We ran r2SCAN meta-GGA on ScCrAl5 [P4/mmm] and found that its largest sphere-integrated spin magnetisation is 2.77 μB.

We ran r2SCAN meta-GGA on Sr2AgFe2N3 [C2/c] and found that its largest sphere-integrated spin magnetisation is 2.53 μB and its energy of the lowest competing magnetic order relative to the lowest altermagnetic order is -339 meV per magnetic atom.

We ran r2SCAN meta-GGA on Nb2Co2Al [P4/mbm] and found that its largest sphere-integrated spin magnetisation is 0.97 μB, its average spin splitting in the highest 1 eV of occupied states is 0.065 eV, its mean spin-splitting energy over the first 1 eV of the unoccupied bands is 0.091 eV and its maximal spin polarization P of the charge current is 6 %.

We ran r2SCAN+U on AgNiFeF6 [P-31c] and found that its largest sphere-integrated spin magnetisation is 4.08 μB.

When ScTi5Pd6 [Immm] is calculated with r2SCAN meta-GGA, the largest sphere-integrated spin magnetisation is 0.77 μB.

We ran r2SCAN+rVV10 on CrGeSe3 [P21/m] and found that its largest sphere-integrated spin magnetisation is 2.88 μB.

We ran r2SCAN meta-GGA on Y2Fe5Ni3B2 [P6mm] and found that its largest sphere-integrated spin magnetisation is 2.93 μB.

We ran r2SCAN meta-GGA on K3MnO3Se [R3c] and found that its largest sphere-integrated spin magnetisation is 1.47 μB, its average spin splitting in the highest 1 eV of occupied states is 0.003 eV, its mean spin-splitting energy over the first 1 eV of the unoccupied bands is 0.002 eV and its energy of the lowest competing magnetic order relative to the lowest altermagnetic order is 0.5 meV per magnetic atom.

We ran r2SCAN+rVV10 on NbS2 [P63/mmc] and found that its largest sphere-integrated spin magnetisation is 0.37 μB.

When YbMn2Ge2 [I4/mmm] is calculated with r2SCAN meta-GGA, the largest sphere-integrated spin magnetisation is 3.57 μB. Experimentally, YbMn2Ge2 (I4/mmm) has an ordered moment of 3.03 μB (for Mn, at 10 K, by neutron diffraction, on a powder).

When K3Fe2Se4 [Pnma] is calculated with r2SCAN+rVV10, the largest sphere-integrated spin magnetisation is 3.46 μB and the energy of the lowest competing magnetic order relative to the lowest altermagnetic order is -3.4 meV per magnetic atom.

When MgTiCu2 [P4/mmm] is calculated with r2SCAN meta-GGA, the largest sphere-integrated spin magnetisation is 0.41 μB.

When RbUZrTe5 [Pmma] is calculated with r2SCAN+rVV10, the largest sphere-integrated spin magnetisation is 2.31 μB.

When Mn2Ir6B [Fm-3m] is calculated with r2SCAN meta-GGA, the largest sphere-integrated spin magnetisation is 3.91 μB.

When La2FeGaO6 [P21/c] is calculated with r2SCAN+U, the largest sphere-integrated spin magnetisation is 3.99 μB and the energy of the lowest competing magnetic order relative to the lowest altermagnetic order is -0.8 meV per magnetic atom.

We ran r2SCAN meta-GGA on CrMn2SnN [P4/mmm] and found that its largest sphere-integrated spin magnetisation is 3.33 μB.